Calculated properties

Compound, Space group, Case, Theory, Remark, Result, observed
GeSc2Se2Te2, "C2, No. 5", C2 order, AM05, doubtful: the gap is so narrow that the bands may be inverted, hole effective mass (harmonic mean over directions) 0.289 m_0, -
ordered AlSb0.25As0.75, "P-43m, No. 215", -, r²SCAN, -, hole effective mass (harmonic mean over directions) 0.226 m_0, -
CrBr3, R-3, -, vdW-DF-C09, -, hole effective mass (harmonic mean over directions) 2.648 m_0; highest spin magnetic moment among all atomic sites 3.066 μ_B, "ordered moment = 2.83 μB (rhombohedral BiI3 type, for Cr, polarized neutron diffraction)"
O3PbS, "P21/m, No. 11", +1.5% biaxial strain in the (010) plane, GGA-PBEsol, -, hole effective mass (harmonic mean over directions) 3.094 m_0; elastic strain energy 1.796 meV per atom; average in-plane stress (tensile positive) 1.587 GPa, -
alpha-quartz GeO2, "P3221, No. 154", "+1.5% biaxial strain in the (11-20) plane, other dimensions held", GGA-PBE, doubtful, hole effective mass (harmonic mean over directions) 4.463 m_0, -
AlB3N2P2, "R3m, No. 160", at 3 GPa, GGA-PBEsol, -, hole effective mass (harmonic mean over directions) 0.396 m_0, -
Ga6N8SiZn, "P-42m, No. 111", -, GGA-PBEsol, doubtful, hole effective mass (harmonic mean over directions) 0.502 m_0, -
HfSnO4, I41/a, at 12 GPa, r²SCAN, -, hole effective mass (harmonic mean over directions) 1.894 m_0, -
LaLuO6Sc2, "P4/mmm, No. 123", -, GGA-PBE, -, hole effective mass (harmonic mean over directions) 0.682 m_0, -
Al3Ga3In2N8, "Cm, No. 8", -, LDA, -, hole effective mass (harmonic mean over directions) 0.514 m_0, -
Al3As4Ga5P4, "R3m, No. 160", -, GGA-PBEsol, -, hole effective mass (harmonic mean over directions) 0.213 m_0, -
BaSnZrTiO6, F-43m, -, GGA-PBEsol, -, hole effective mass (harmonic mean over directions) 0.813 m_0, -
Cs2HgS2, "Pbam, No. 55", "+2.4% biaxial strain in the (010) plane, other dimensions held", GGA-PBEsol, doubtful, hole effective mass (harmonic mean over directions) 3.208 m_0, -
MgCd2ZnS4, Cm, -, optB88-vdW, -, hole effective mass (harmonic mean over directions) 0.418 m_0, -
O2Ti, "P3221, No. 154", -, PBEsol+U, doubtful, hole effective mass (harmonic mean over directions) 1.732 m_0, "O2Ti (anatase, I41/amd): hole mass = 0.8 m_e"
AlGaIn2O6, "Cm, No. 8", -, GGA-PBEsol, doubtful, hole effective mass (harmonic mean over directions) 2.041 m_0, -
cubic spinel CdIn2O4, -, "+2.4% biaxial strain in the (001) plane, other dimensions held", AM05, doubtful, hole effective mass (harmonic mean over directions) 3.342 m_0, -
GeO6Si2, "C222, No. 21", -1% biaxial strain in the (001) plane, GGA-PBE, doubtful, hole effective mass (harmonic mean over directions) 2.724 m_0, -
Ge2Sc2Se5, "P-3m1, No. 164", -, rVV10, -, hole effective mass (harmonic mean over directions) 0.629 m_0; polycrystalline shear modulus in the Voigt-Reuss-Hill approximation 22.67 GPa; Young's modulus E in the Hill approximation 57.73 GPa; C11 94.03 GPa; C12 27.25 GPa, -
alpha-O3W, "P4/ncc, No. 130", +3.6% biaxial strain in the (001) plane, r²SCAN, doubtful, hole effective mass (harmonic mean over directions) 1.649 m_0; elastic strain energy 21.40 meV per atom, -
RbYS2, R-3m, -, GLLB-SC, -, hole effective mass (harmonic mean over directions) 0.705 m_0, -
Al2YScO6, P3m1, -, GGA-PBE, -, hole effective mass (harmonic mean over directions) 1.294 m_0, -
delafossite AlCuO2, "R-3m, No. 166", "+1.6% biaxial strain in the (0001) plane, other dimensions held", GGA-PBEsol, doubtful, hole effective mass (harmonic mean over directions) 2.664 m_0, "unstrained AlCuO2 (delafossite 3R, R-3m): hole mass = 0.9 m_e (single crystal, in the basal plane, 300 K, ARPES)"
AlAsGaSb, "P3m1, No. 156", +2% biaxial strain in the (0001) plane, SCAN, -, hole effective mass (harmonic mean over directions) 0.142 m_0, -
Ga3P2N, Cmc21, +0.8% uniaxial strain along [001], vdW-DF-cx, -, hole effective mass (harmonic mean over directions) 0.294 m_0; elastic strain energy 0.708 meV per atom; uniaxial normal stress (compression negative) 1.603 GPa, -
Ga2AlPAs2, Cm, -2% biaxial strain in the (001) plane, GGA-PBE, -, hole effective mass (harmonic mean over directions) 0.195 m_0, -
CrLiO2, "C2/m, No. 12", -, GGA-PBEsol, -, hole effective mass (harmonic mean over directions) 2.187 m_0; highest spin magnetic moment among all atomic sites 2.607 μ_B, "CrLiO2 (R-3m): ordered moment = 2.68 μB (for Cr, neutron diffraction)"
MgSe, P63mc, -, r²SCAN, -, hole effective mass (harmonic mean over directions) 0.631 m_0, -
C2HfSi, "P3m1, No. 156", -2% uniaxial strain along [0001], AM05, doubtful, hole effective mass (harmonic mean over directions) 2.630 m_0, -
wurtzite-derived N2SiZn, -, -, GGA-PBEsol, -, hole effective mass (harmonic mean over directions) 1.156 m_0, -
GeSiN2O, Cm, +2% biaxial strain in the (001) plane, GGA-PBEsol, -, hole effective mass (harmonic mean over directions) 2.101 m_0; average in-plane stress (tensile positive) 5.802 GPa, -
AsLi2O6Sb, "R-3, No. 148", R-3 order with 100% unlike pairs, GGA-PBEsol, doubtful, hole effective mass (harmonic mean over directions) 3.268 m_0, -